Lattice constant a: theory against experiment

### trigonal Cs3Sb2Br9
| source | value | notes |
|---|---|---|
| DFT-PBE | 8.141 Å | calculated |
| lab | 7.93 Å | - |
| lab | 7.902 Å | layered vacancy-ordered perovskite, 300 K, powder XRD |
| lab | 7.896 Å | trigonal layered halide perovskite, synchrotron powder XRD |

### CePdAl3 (I4mm)
| source | value | notes |
|---|---|---|
| DFT-r2SCAN | 4.272 Å | calculated |
| DFT-PBEsol | 4.25 Å | calculated |
| lab | 4.344 Å | powder X-ray diffraction |
| lab | 4.343 Å | tetragonal BaNiSn3-type, diffraction |

### Ba2GdSbO6 (Fm-3m)
| source | value | notes |
|---|---|---|
| DFT-PBE | 8.579 Å | calculated |
| PBE+U | 8.57 Å | calculated |
| DFT-PBEsol | 8.459 Å | calculated |
| lab | 8.475 Å | 295 K, powder X-ray Rietveld refinement |
| lab | 8.488 Å | - |

### L21 ZrCu2In
| source | value | notes |
|---|---|---|
| DFT-PBEsol | 6.346 Å | calculated |
| DFT-r2SCAN | 6.386 Å | calculated |
| lab | 6.37 Å | diffraction |
| lab | 6.338 Å | - |

### Heusler ScCu2Ga (Fm-3m)
| source | value | notes |
|---|---|---|
| DFT-PBEsol | 6.101 Å | calculated |
| DFT-r2SCAN | 6.132 Å | calculated |
| lab | 6.158 Å | diffraction |

### K3Cu3P2 (R-3m)
| source | value | notes |
|---|---|---|
| DFT-HSE06 | 5.76 Å | calculated |
| DFT-PBEsol | 5.607 Å | calculated |
| DFT-r2SCAN | 5.665 Å | calculated |
| lab | 5.72 Å | diffraction |

### CsCuCl3 (P63/mmc)
| source | value | notes |
|---|---|---|
| DFT-PBEsol | 7.041 Å | calculated |
| lab | 7.212 Å | α, single crystal, 430 K, X-ray diffraction |
| lab | 7.245 Å | α, hexagonal perovskite, 466 K |
| lab | 7.229 Å | α, single crystal, 470 K, X-ray diffraction |

### K2SrNiN6O12 (Fm-3)
| source | value | notes |
|---|---|---|
| DFT-r2SCAN | 10.43 Å | calculated |
| lab | 10.49 Å | - |
| lab | 10.51 Å | J2_1 or related cubic structure |

### Rb2K4Co2O5 (P42/mnm)
| source | value | notes |
|---|---|---|
| PBE+U | 6.777 Å | calculated |
| lab | 6.742 Å | single crystal, X-ray diffraction |

### spinel CdGa2O4
| source | value | notes |
|---|---|---|
| DFT-PBEsol | 8.637 Å | calculated |
| DFT-r2SCAN | 8.614 Å | calculated |
| DFT-PBE | 8.737 Å | calculated |
| lab | 8.59 Å | spinel |
| lab | 8.57 Å | spinel |
| lab | 8.601 Å | diffraction |

### BaPtSi3 (I4mm)
| source | value | notes |
|---|---|---|
| DFT-PBEsol | 4.384 Å | calculated |
| DFT-r2SCAN | 4.422 Å | calculated |
| lab | 4.408 Å | single crystal, single-crystal X-ray diffraction |

### CaO2 (I4/mmm)
| source | value | notes |
|---|---|---|
| DFT-HSE06 | 3.279 Å | calculated |
| DFT-PBEsol | 3.255 Å | calculated |
| DFT-r2SCAN | 3.268 Å | calculated |
| lab | 3.54 Å | C11 |
| lab | 5.01 Å | C11, CaC2 type, face-centred tetragonal cell |
| lab | 3.55 Å | C11 |

### YbCu4Cd (F-43m)
| source | value | notes |
|---|---|---|
| DFT-r2SCAN | 7.131 Å | calculated |
| lab | 7.135 Å | powder XRD |
| lab | 7.131 Å | diffraction |

### SrCu2As2 (I4/mmm)
| source | value | notes |
|---|---|---|
| DFT-PBEsol | 4.142 Å | calculated |
| DFT-r2SCAN | 4.188 Å | calculated |
| lab | 4.272 Å | ThCr2Si2-type tetragonal, 300 K, powder XRD |

### MgZn2-type ScRe2
| source | value | notes |
|---|---|---|
| DFT-PBE | 5.288 Å | calculated |
| DFT-PBEsol | 5.24 Å | calculated |
| lab | 5.27 Å | MgZn2 type |
| lab | 5.271 Å | diffraction |
| lab | 5.264 Å | MgZn2 type (C14) |

### Rb2KRhF6 (Fm-3m)
| source | value | notes |
|---|---|---|
| DFT-HSE06 | 8.971 Å | calculated |
| lab | 8.876 Å | elpasolite, powder |